Computed values

PBEsol gives inverse Heusler Mn₂NiSi (remark: not the ground state) a density of 7.431 g/cm³, a mean distance to the nearest neighbour of 2.426 Å, a lattice constant a of 5.602 Å and a mean distance from the Ni site to its 8 nearest neighbours of 2.426 Å.
MACE-MPA-0 (machine-learned potential) gives Ga3InSb4 (space group Cm) a bulk modulus of 47 GPa.
r2SCAN predicts that ordered In₀.₄Ga₀.₆Sb (space group Imm2) (under uniaxial strain of -2.4% in the [100] direction) has a volume of 30.9 Å³/atom.
r2SCAN predicts that cubic CsSnI₃ has a calculated smallest direct gap of 0.308 eV.
PBEsol gives TaSiC2 (space group P3m1) (P3m1 order with 12% unlike pairs) a density of states within about 0.4 eV of the Fermi level of 0.225 states/eV per atom and an energy relative to the P63mc order of -130.0 meV/atom.
PET-MAD-S 1.6+D3(BJ) (machine-learned potential) gives TlGa3AlN5 (space group R3m) a volume of 12.1 Å³/atom.
HSE06 predicts that cubic PbTiO₃ (starting symmetry: Pmmm) has a calculated band gap of 2.65 eV.
Measurements on Bi2O3 (β, tetragonal, P-421c) at ambient pressure find a band gap of 2.58 eV. PBE gives Bi2O3 (space group P-3m1) (at 4.5 GPa) a calculated smallest direct gap of 1.579 eV.
LDA gives a 2D form of Mo1 Te2 (in-plane ε_xx = ε_yy = -1%) a lowest optical phonon at the zone centre (negative if imaginary) of 119.8 cm⁻¹.
PET-OMat-S (machine-learned potential) gives Co1 Ni3 Si2 (space group P-3m1) an elastic constant C44 of 60.53 GPa.
HSE06@PBE predicts that a sheet of MoSe2 has an ionization energy of 5.41 eV.
PET-OMat-S (machine-learned potential) gives ordered HgS₀.₅Te₀.₅ (space group P3m1) ((0001) plane strained biaxially by -0.5%) (remark: without LO-TO splitting) a top optical phonon of 226 cm-1.
HSE06 predicts that Sc2TaNbO8 (space group P2) has a calculated band gap of 5.26 eV.
rev-vdW-DF2 predicts that AlGaSe2Te (space group R3m) has an energy of formation of -0.50 eV/atom.
PBEsol predicts that Al2 Ba1 O6 Zr1 (space group P4/mmm) has a lowest optical phonon at the zone centre (negative if imaginary) of -254.3 cm⁻¹.
PBE gives Hf2GeSn (space group R3m) an energy of formation of 0.08 eV/atom.
Experimentally, CuGaCl4 (P-42c) has a volume of 24.90 Å³/atom (288 K, diffraction). MACE-MPA-0+D3(BJ) (machine-learned potential) predicts that CuGaCl4 (space group C2/m) has a volume of 22.4 Å³/atom.
r2SCAN predicts that a 2D form of Ge1 S4 Sb2 (in-plane ε_xx = ε_yy = -0.5%) (remark: doubtful) has an electron affinity of 4.67 eV.
PBE gives Ta2NbCo9 (space group P-3m1) (-1% biaxial strain in the (10-10) plane) a density of states within about 0.4 eV of the Fermi level of 1.074 states/eV per atom, an energy relative to the unstrained cell of 3.882 meV/atom and a mean in-plane stress, positive in tension of -5.044 GPa.
PBEsol gives Fe2 La1 O6 Y1 (space group P-3m1) (remark: not the ground state) an energy of formation of -2.35 eV/atom.
PBE+D3(BJ) predicts that wurtzite AlN (under uniaxial strain of +1.2% in the [0001] direction) has an energy relative to the unstrained cell of 1.506 meV/atom and a uniaxial stress, positive in tension of 3.906 GPa.
r2SCAN predicts that WGeSiO6 (space group P2) has an energy of formation of -2.06 eV/atom.
PBE gives Ge1 Pd6 Si2 (space group P-6) ((0001) plane strained biaxially by -1.5%) a volume of 14.7 Å³/atom.
SevenNet-0 (machine-learned potential) gives Al1 Co1 Cu1 (space group F-43m) a longitudinal speed of sound in a polycrystal of 4.570 km/s, a transverse speed of sound in a polycrystal of 1.271 km/s and an elastic Debye temperature of 176.3 K.